Simulation summary

crystal, symmetry, experiment, method, result
WMoN₂, "P3m1, No. 156", -, SevenNet-0 (machine-learned potential), Hill shear modulus 32.00 GPa; Hill Young's modulus EH 92.52 GPa; elastic modulus C11 333.4 GPa; elastic modulus C12 222.7 GPa; elastic modulus C13 225.6 GPa; elastic modulus C33 625.0 GPa
Al₂PAs, "Cm, No. 8", -, GFN1-xTB (tight binding), Hill shear modulus 33.08 GPa; Hill Young's modulus EH 85.56 GPa; highest phonon frequency at q = 0 for the cell used in the calculation 411.3 cm^-1; Poisson's ratio (Voigt–Reuss–Hill average) 0.293; HV (empirical estimate) 4.995 GPa; longitudinal acoustic velocity (polycrystalline average) 6.046 km s⁻¹
Ga3AsPN, P21, -, PET-OMat-S (machine-learned potential), Hill shear modulus 55.48 GPa; Hill Young's modulus EH 137.6 GPa; highest phonon frequency at q = 0 for the cell used in the calculation 523.0 cm^-1; mixing energy relative to Ga₃P₂N and Ga₃As₂N in the Cmc21 structure 3.243 meV atom⁻¹; Poisson's ratio (Voigt–Reuss–Hill average) 0.240; HV (empirical estimate) 8.377 GPa
Sc₃InO₆, "Pc, No. 7", -, MACE-MPA-0 (machine-learned potential), Hill shear modulus 77.79 GPa; Hill Young's modulus EH 201.7 GPa; highest phonon frequency at q = 0 for the cell used in the calculation 603.5 cm^-1; mixing energy relative to In₂O₃ and Sc₂O₃ in the Pbcn structure 10.99 meV atom⁻¹; Poisson's ratio (Voigt–Reuss–Hill average) 0.296; longitudinal acoustic velocity (polycrystalline average) 7.455 km s⁻¹
AlInGa₄N₆, "Cm, No. 8", -, MACE-MPA-0+D3(BJ) (machine-learned potential), Hill shear modulus 95.43 GPa; Hill Young's modulus EH 240.0 GPa; highest phonon frequency at q = 0 for the cell used in the calculation 694.9 cm^-1; mixing energy relative to AlIn₅N₆ and AlGa₅N₆ in the P31m structure 8.660 meV atom⁻¹; Poisson's ratio (Voigt–Reuss–Hill average) 0.258; HV (empirical estimate) 14.41 GPa
SiGe₃N₄O₂, "P1, No. 1", -, PBEsol, Hill shear modulus 67.01 GPa; Hill Young's modulus EH 160.3 GPa; highest phonon frequency at q = 0 for the cell used in the calculation 974.1 cm^-1; mixing energy relative to Si₂N₂O and Ge₂N₂O in the Cmc21 structure 1.609 meV atom⁻¹; Poisson's ratio (Voigt–Reuss–Hill average) 0.196; longitudinal acoustic velocity (polycrystalline average) 6.531 km s⁻¹
NaBiSeTe, "R3m, No. 160", -, SevenNet-0 (machine-learned potential), Hill shear modulus 12.69 GPa; Hill Young's modulus EH 33.27 GPa; elastic modulus C11 51.44 GPa; elastic modulus C12 21.95 GPa; elastic modulus C13 20.18 GPa; elastic modulus C33 39.63 GPa
Mg2Si, Fm-3m, "shear modulus = 47.6 GPa (single crystal, isotropic average of measured single-crystal elastic constants), Young's modulus = 110 GPa (resonant ultrasound), C11 = 121 GPa, C12 = 22 GPa, C44 = 46 GPa, Poisson's ratio = 0.18", PET-MAD-S 1.6 (machine-learned potential), Hill shear modulus 49.34 GPa; Hill Young's modulus EH 116.7 GPa; elastic modulus C11 129.2 GPa; elastic modulus C12 27.15 GPa; elastic modulus C44 48.23 GPa; Poisson's ratio (Voigt–Reuss–Hill average) 0.182
Ge₃Si₇, "Imm2, No. 44", -, PET-OMat-S (machine-learned potential), Hill shear modulus 56.62 GPa; Hill Young's modulus EH 136.5 GPa
CuAuIn2, Cmmm, -, SevenNet-0 (machine-learned potential), Hill shear modulus 13.49 GPa; Hill Young's modulus EH 38.08 GPa; highest phonon frequency at q = 0 for the cell used in the calculation 193.7 cm^-1; Poisson's ratio (Voigt–Reuss–Hill average) 0.412; longitudinal acoustic velocity (polycrystalline average) 3.080 km s⁻¹; polycrystalline transverse sound velocity 1.194 km s⁻¹
Cs4HfZrBr12, R-3m, -, PET-OMat-S+D3(BJ) (machine-learned potential), Hill shear modulus 5.86 GPa; Hill Young's modulus EH 15.40 GPa; elastic modulus C11 22.65 GPa; elastic modulus C12 9.93 GPa; elastic modulus C13 8.76 GPa; elastic modulus C33 24.06 GPa
InScAl₂O₆, "R3, No. 146", -, SevenNet-l3i5 (machine-learned potential), Hill shear modulus 92.02 GPa; Hill Young's modulus EH 234.6 GPa; elastic modulus C11 350.3 GPa; elastic modulus C12 156.3 GPa; elastic modulus C13 91.03 GPa; elastic modulus C33 237.8 GPa
CdInGaS₄, "Ama2, No. 40", -, PET-MAD-S 1.6 (machine-learned potential), Hill shear modulus 18.17 GPa; Hill Young's modulus EH 46.86 GPa; highest phonon frequency at q = 0 for the cell used in the calculation 372.3 cm^-1; mixing energy relative to CdIn₂S₄ and CdGa₂S₄ in the Ama2 structure -23.54 meV atom⁻¹; Poisson's ratio (Voigt–Reuss–Hill average) 0.289; longitudinal acoustic velocity (polycrystalline average) 3.883 km s⁻¹
FeMoSi₂, "P2₁, No. 4", -, MACE-MPA-0 (machine-learned potential), Hill shear modulus 89.35 GPa; Hill Young's modulus EH 228.4 GPa; Poisson's ratio (Voigt–Reuss–Hill average) 0.278; longitudinal acoustic velocity (polycrystalline average) 6.617 km s⁻¹; polycrystalline transverse sound velocity 3.668 km s⁻¹; elastic Debye temperature θD 517.4 K
ScPb₂NbO₆, "Amm2, No. 38", -, MACE-MPA-0 (machine-learned potential), Hill shear modulus 44.27 GPa; Hill Young's modulus EH 114.6 GPa
CsRbCaZnBr₆, "F4̄3m, No. 216", -, PBE, Hill shear modulus 10.29 GPa; Hill Young's modulus EH 26.94 GPa; highest phonon frequency at q = 0 for the cell used in the calculation 185.7 cm^-1